formula & symmetry & system & method & remark & result & experiment \\
\hline
beryllium sulfide (BeS) & P$\bar{3}$m1 & on the lattice of BeSe & r2SCAN+D3(BJ) & - & calculated VBM–CBM gap 4.06 eV & unstrained BeS (F-43m): band gap 5.5 eV \\
dicopper tin trisulfide (Cu$_2$SnS$_3$) & Cc & at 9 GPa & PET-MAD-S 1.6 (machine-learned potential) & - & V/N 18.1 Å³ per atom & Cu2SnS3 (Cc) at ambient pressure: volume 20.11 Å³/atom (diffraction) \\
MgCdSSe & P3m1 & - & LDA & - & V/N 25.1 Å³ per atom & - \\
Nb$_8$AsP$_7$ & Cmm2 & - & MACE-MPA-0 (machine-learned potential) & - & V/N 15.8 Å³ per atom & - \\
Re$_2$CoZn intermetallic & P4mm & - & r²SCAN & - & calculated VBM–CBM gap 0.00 eV & - \\
BiCu$_2$Sn$_4$ intermetallic & R$\bar{3}$m & - & rVV10 & doubtful: it includes the strain energy of another functional's geometry & formation energy per atom 0.08 eV atom⁻¹ & - \\
BeZnSi$_2$P$_4$ & I$\bar{4}$ & - & GGA-PBEsol & doubtful & conduction-band effective mass 0.31 m₀ & - \\
cesium lithium aluminum chloride (Cs$_2$LiAlCl$_6$) & Fm$\bar{3}$m & - & HSE & - & V/N 26.2 Å³ per atom & - \\